Simulation summary

PdCoO₂ delafossite, -1.2% axial strain in the [112̄0] direction / PBE / volume 10.5 Å³ per atom
tetragonal CdZnTiSe₄ (I4̄, no. 82), (001) in-plane biaxial strain of -3% / PET-OMAD-S (machine-learned potential) / volume 24.6 Å³ per atom
rhombohedral GeAl₂SnO₆ (R3, no. 146) / MACE-MPA-0 (machine-learned potential) / bulk modulus B0 146 GPa
trigonal SnSSe (P3m1, no. 156), P3m1-type order, 10% pairs of dissimilar atoms / PBEsol+D3(BJ) / calculated band gap 0.45 eV; vs measured: SnSSe (alloy, P-3m1): band gap = 1.59 eV (nanostructure, diffuse reflectance)
thortveitite-type YDS / r2SCAN+rVV10 / bulk modulus B0 149 GPa; vs measured: Y2Si2O7 (γ, P21/c): bulk modulus = 112 GPa (ceramic)
orthorhombic Mo₂S₃Se (Pmc2₁, no. 26) / GFN1-xTB (tight binding) (remark: doubtful: it relaxed to a cell whose proportions differ from the given one's by over 8%) / volume 18.4 Å³ per atom
chalcopyrite CuBS₂, (001) in-plane biaxial strain of +0.5% / MACE-MPA-0 (machine-learned potential) / total energy per atom referenced to zero strain 0.301 meV atom⁻¹ / average in-plane stress (tensile positive) 0.675 GPa
PdPt2Ni (Pmmm) / LDA / net magnetic moment μ 0.07 Bohr magnetons per atom
ZrSn₃S₈, 2D slab / LDA / EA 6.20 eV
monoclinic MnFeGaAs (P2₁, no. 4), (010) in-plane biaxial strain of +1.5% / PBEsol / cell parameter a 4.714 Å / b lattice parameter 4.579 Å / c 4.759 Å / crystallographic density Dx 8.265 g/cm3 / avg. NN distance rNN 2.360 Å / shortest bond length from As to its first coordination sphere 2.331 Å
tetragonal Bi₂OTe₂ (P4/nmm, no. 129) / PET-OMat-S+D3(BJ) (machine-learned potential) / volume 27.8 Å³ per atom
rhombohedral CdZnTe₂ (R3m, no. 160) / PBE / volume 33.3 Å³ per atom